DFT-PBEsol predicts that the SnSi₄C₃Ge₂(112̄0) surface (No. 160) (3.5-Å-thick slab) has an electron affinity of 4.11 eV.

HSE06@PBE gives the (11-20) surface of SrPbTe2 (R-3m) (4.7 Å film) an ionization energy of 5.25 eV.

DFT-PBEsol predicts that the CoPtO₂(112̄0) surface (No. 166) (5.6-Å-thick slab) has a surface energy of 1.91 J/m2.

PW91 predicts that In₂SeS (No. 186) has a calculated band gap of 0.54 eV.

DFT-PBEsol gives the LaO(110) surface (No. 225) (9.0-Å-thick slab) a surface energy of 1.49 J/m2.

DFT-PBE predicts that the (10-11) surface of AgIn2 (P-3m1) (5.4 Å film) has a work function of 4.03 eV.

DFT (LDA) gives W₁₂TiZr (No. 65) a density of states within about 0.4 eV of the Fermi level of 0.601 states/eV per atom.

DFT (r2SCAN) gives Ga₃AlSbAs₃ (No. 160) a mean electron mass of 0.06 m_e.

PBE0 predicts that TiHfPbSrO₆ (No. 47) has a calculated band gap of 4.31 eV.

DFT-PBE predicts that a neutral Al-on-Sc antisite (site 2 of 2) in Al₂Sc₃N₅ (No. 166) (40 atoms per supercell) has a mean outward shift of the defect site's first shell of neighbours of -0.068 Å and a largest shift of a host atom of 0.084 Å.

PBE+D3(BJ) predicts that CuSe (Pmmn) has an energy of formation of -0.02 eV/atom. Measurements on CuSe (P63/mmc) find a formation enthalpy of -41 kJ/mol, or -0.21 eV/atom (298 K, thermochemical tables).

PBE+D3(BJ) predicts that BiSbO₂Br₂ (No. 74) has a mean electronic relative permittivity of 6.951 and a long-wavelength refractive index (mean over directions) of 2.636.

DFT (r2SCAN) predicts that In substituting for Si (site 3 of 5) in 15R-SiC (R3m) (1 in 20) (remark: doubtful: the moment doesn't fit the electron count, so bands are partly filled on this k-mesh) has a calculated widest gap near the Fermi level of 1.667 eV and a calculated gap between filled and empty levels of 0.000 eV. Experimentally, undoped SiC (15R, R3m) has a band gap of 2.9 eV (indirect).

r2SCAN+SOC gives Nb at the vanadium position in MoVB₄ (No. 47) (1 of 4 replaced) a substitution energy of 0.14 eV.

DFT-PBEsol predicts that Zn at the Sb position in AuPb₃Ag₃Sb (No. 25) (1 of 4 replaced) has a density of states within about 0.4 eV of the Fermi level of 0.385 states/eV per atom.

PBE+D3(BJ) predicts that a sheet of HfVS4 (C2/m) (2 layers) has a mean distance to the nearest neighbour of 2.406 Å, a height between the outermost atoms of 8.633 Å and a mean spacing of the layers of 5.632 Å.

SevenNet-0 (machine-learned potential) predicts that the (001) surface of α-Sr2VO4 (I4/mmm) (6.3 Å film) has a surface energy of 0.60 J/m2.

DFT (r2SCAN) predicts that the Ti₃Zr₂HfN₆(100) surface (No. 12) (4.7-Å-thick slab) has a surface energy of 2.82 J/m2.

GFN1-xTB (tight binding) predicts that TaSi4C5 (Cm) has a volume of 11.8 Å³/atom.

DFT-PBE gives the (010) surface of cotunnite (PbCl₂) (No. 62) (4.5-Å-thick slab) an ionization energy of 7.13 eV.

DFT (r2SCAN) predicts that anatase-type SnO₂ (No. 141) has a volume of 13.6 Å³/atom. Experiment gives SnO2 (P42/mnm) a volume of 11.91 Å³/atom (diffraction).

PET-OMAD-S (machine-learned potential) predicts that vanadium at the Ta position (site 3 of 3) in Ta₃Ti₃C₄Si₂ (No. 156) (1 of 12 replaced) has a substitution energy of 0.59 eV.

HSE06@PBE predicts that the SiSn(101̄0) surface (No. 186) (7.3 Å layer with hydrogen surface passivation) has an electron affinity of 3.36 eV.

DFT (r2SCAN) gives a (100) film of Ni2MnGa (about 8 Å thick ({110} on the underlying tetragonal axes)) a net moment of 1.21 μB/atom.

r2SCAN+D3(BJ) predicts that W₃NbTe₈ (No. 6) has a density of states within about 0.4 eV of the Fermi level of 0.308 states/eV per atom.

DFT-PBE gives Ge at the B position in BP (No. 119) (biaxial ε∥ = +1.5% on (001), doping level 1/16) a substitution energy of 2.76 eV.

PBE+D3(BJ) gives a 2D form of α-SnO (5-layer slab) a cleavage energy of 0.58 J/m2.

DFT (LDA) predicts that Ni₄CdZnO₈ (No. 216) has a density of 6.464 g/cm³, a mean distance to the nearest neighbour of 1.933 Å, a lattice constant a of 8.220 Å, a mean distance from Cd to its 4 nearest neighbours of 2.082 Å and a mean distance from Zn to its 4 nearest neighbours of 1.976 Å.

PET-OMat-S (machine-learned potential) gives the (100) surface of In5P4Sb (I-4m2) (8.5 Å film) a surface energy of 0.48 J/m2.

DFT-PBE gives the Al₂CuCo(100) surface (No. 31) (8.2-Å-thick slab) a work function of 4.57 eV.

PET-OMat-S (machine-learned potential) predicts that Bi at the Pt position in PtSSe (No. 164) (1 of 8 replaced) (remark: doubtful: it includes the strain energy of another functional's geometry) has a substitution energy of 1.41 eV.

MACE-MPA-0+D3(BJ) (machine-learned potential) gives Al₃Ga₂InAs₄P₂ (No. 1) a volume of 22.7 Å³/atom.